DFT results

According to PBEsol+D3, Cd3Be3SSe5 (P3m1) (-1.5% biaxial strain in the (0001) plane) has a hole effective mass (harmonic mean over directions) of 0.387 m_e.

Experiment gives unstrained KAg3Se2 (C2/m) an optical gap of 1.0 eV (roughly, an indirect gap, at an unstated temperature, by UV–vis spectroscopy). According to r²SCAN, KAg₃Se₂ (C2/m, no. 12) (-1.5% (010) biaxial strain) has a computed band gap of 0.34 eV.

At the PBE+D3(BJ) level, MgCdAlGa3O8 (R3m) (remark: doubtful: it includes the strain energy of another functional's geometry) shows a formation energy from the elements of -2.13 eV per atom.

According to vdW-DF-C09, LaScB2O6 (R-3) (-1.5% uniaxial strain along [11-20]) has a volume of 11.6 Å3/atom.

According to PBEsol, GaInAsSb (P3m1) has a computed band gap of 0.00 eV.

According to WC, ScGa₂Al₂N₅ (C2/m, no. 12) has a computed band gap of 2.04 eV.

At the LDA level, Au₈O₃S (P4̄2m, no. 111) (+0.8% (001) biaxial strain) shows a CBM effective mass of 0.61 m_e.

At the PBE level, bismuth oxytelluride (I4/mmm, no. 139) shows a formation energy from the elements of -0.87 eV per atom.

According to LDA, Al3In (I4/mmm) (+2% biaxial strain in the (001) plane) (remark: doubtful: the k-mesh, or the interpolation on it, may be too coarse) has a strain energy of 2.406 meV per atom and an average of the two in-plane principal stresses (tension taken as positive) of 1.174 GPa.

At the PBEsol level, SnGe₅N₈ (R3̄m, no. 166) (-2.4% (112̄0) biaxial strain) shows a strain energy of 20.24 meV per atom and an average of the two in-plane principal stresses (tension taken as positive) of -12.99 GPa.

According to r²SCAN, a sheet of CaH4HgO4 has a conduction band minimum below the vacuum level of 2.33 eV.

In experiments on unstrained SnTe (Fm-3m), the volume is 31.45 Å³/atom (diffraction). According to PET-OMat-S (machine-learned potential), rock salt tin telluride (+2.25% (0001) biaxial strain) has a volume of 33.3 Å3/atom.

At the GFN1-xTB (tight binding) level, W4S5Se3 (Pm) (Pm order with 45% unlike pairs) shows a volume of 17.7 Å3/atom.

At the PBE level, RbKHgO₂ (I4mm, no. 107) (+2.4% [001] uniaxial strain) shows a volume of 24.5 Å3/atom.

At the HSE06@PBE level, Cd₃TeS₂ (Cmc2₁, no. 36) (uniaxially strained by +3.6% along [100], zero transverse strain) shows a computed band gap of 1.62 eV.

In the lab, PtSn4 (orthorhombic PtSn4, Ccce) shows a = 6.418, b = 11.366, c = 6.384 Å (Ccce setting, diffraction refinement, on the paper's own axes). According to PBEsol, PtSn4 (Ccce) (-2% biaxial strain in the (001) plane) has a lattice constant a of 6.297 Å, a lattice parameter b of 11.14 Å, a cell parameter along the c axis of 6.504 Å, a density of 9.757 g/cm3, a mean nearest-neighbour (NN) spacing of 2.777 Å and a minimum first-shell distance around Sn of 2.777 Å.